Computed values

K2Zn(CN)4 (space group Fd-3m); LDA; a-axis lattice constant: 12.144 Å [observed: a = 12.54 Å (spinel)]
Cr3B4 (space group Immm); AM05; a-axis lattice constant: 2.919 Å; lattice parameter b: 2.875 Å; length of lattice vector c: 12.929 Å [observed: a = 2.949, b = 2.992 Å (powder, X-ray diffraction, on the paper's own axes)]
rock salt YS; PBE; a-axis lattice constant: 5.529 Å [observed: a = 5.49 Å]
rynersonite (CaTa2O6); r2SCAN; a-axis lattice constant: 11.093 Å; lattice parameter b: 7.505 Å; length of lattice vector c: 5.363 Å [observed: a = 11.068, b = 7.505, c = 5.378 Å (diffraction, on the paper's own axes)]
rock salt NaBr; HSE06+D3; a-axis lattice constant: 5.831 Å [observed: a = 5.96 Å (rock-salt (B1), 298 K)]
Fe3Al2Si3O12 (space group Ia-3d); revPBE; a-axis lattice constant: 11.724 Å [observed: a = 11.526 Å (294.7 K, X-ray powder diffraction at 21.5 °C)]
Mn15Si26 (space group I-42d); RPBE; a-axis lattice constant: 5.522 Å; length of lattice vector c: 65.372 Å [observed: a = 5.531, c = 65.311 Å (tetragonal)]
ordered In0.5Al0.5P (space group I-42d); LAK; a-axis lattice constant: 5.740 Å; length of lattice vector c: 11.401 Å
alpha-ZrPt; r2SCAN0; a-axis lattice constant: 3.378 Å; lattice parameter b: 10.409 Å; length of lattice vector c: 4.293 Å
B2 LaAg; vdW-DF3-opt2; a-axis lattice constant: 3.781 Å [observed: a = 3.815 Å (295 K)]
tetragonal PdS; HSE06; a-axis lattice constant: 6.452 Å; length of lattice vector c: 6.618 Å [observed: a = 6.43, c = 6.63 Å (tetragonal)]
β-GeS2; r2SCAN; a-axis lattice constant: 6.799 Å; lattice parameter b: 16.336 Å; length of lattice vector c: 12.119 Å; angle β between lattice vectors a and c: 91.09 degrees [observed: a = 6.695, b = 16.037, c = 11.423 Å (monoclinic layered, single crystal, 300 K, single-crystal X-ray diffraction, on the paper's own axes)]
Ta5Ge3 (space group I4/mcm); r2SCANh; a-axis lattice constant: 6.614 Å; length of lattice vector c: 12.006 Å [observed: a = 6.6, c = 12.01 Å (α, tetragonal)]
Li2Pd3B (space group P4332); r2SCAN; a-axis lattice constant: 6.773 Å [observed: a = 6.753 Å (filled β-Mn type)]
CsDyCdSe3 (space group Cmcm); HSEsol; a-axis lattice constant: 4.221 Å; lattice parameter b: 15.893 Å; length of lattice vector c: 10.990 Å [observed: a = 4.242, b = 15.827, c = 11.083 Å (153 K, diffraction, on the paper's own axes)]
β-MgMoO4; LDA; a-axis lattice constant: 10.164 Å; lattice parameter b: 9.137 Å; length of lattice vector c: 6.983 Å; angle β between lattice vectors a and c: 107.71 degrees
Tl2O (space group R-3m); r2SCAN+D4; a-axis lattice constant: 3.525 Å; length of lattice vector c: 38.741 Å [observed: a = 3.516, c = 37.67 Å (trigonal)]
Sr3Cu2Sc2O5S2 (space group I4/mmm); PBE+D3; a-axis lattice constant: 4.061 Å; length of lattice vector c: 25.617 Å [observed: a = 4.076, c = 25.985 Å (diffraction)]
defect chalcopyrite CdGa2S4 (space group I-4); PBE+D3; a-axis lattice constant: 5.529 Å; length of lattice vector c: 10.213 Å [observed: a = 5.577, c = 10.08 Å (thiogallate)]
corundum-type Ti2O3; r2SCAN; a-axis lattice constant: 5.097 Å; length of lattice vector c: 13.752 Å [observed: a = 5.155, c = 13.61 Å (corundum)]
α-LiZnPO4; r2SCAN+rVV10; a-axis lattice constant: 17.171 Å; lattice parameter b: 9.682 Å; length of lattice vector c: 16.950 Å; angle β between lattice vectors a and c: 111.13 degrees
Na3AlF6 (space group P21/c); r2SCAN+D3; a-axis lattice constant: 5.320 Å; lattice parameter b: 5.561 Å; length of lattice vector c: 9.292 Å; angle β between lattice vectors a and c: 124.51 degrees [observed: a = 5.392, b = 5.601, c = 7.756 Å (monoclinic alpha phase, powder, 5 K, P21/n setting, neutron diffraction, on the paper's own axes)]
half-Heusler HfPdSn (space group F-43m); r2SCAN+D4; a-axis lattice constant: 6.311 Å [observed: a = 6.299 Å (diffraction)]
LiClO4 (space group Pnma); r2SCAN; a-axis lattice constant: 8.653 Å; lattice parameter b: 6.776 Å; length of lattice vector c: 4.826 Å [observed: a = 8.645, b = 6.851, c = 4.825 Å (173 K, diffraction, on the paper's own axes)]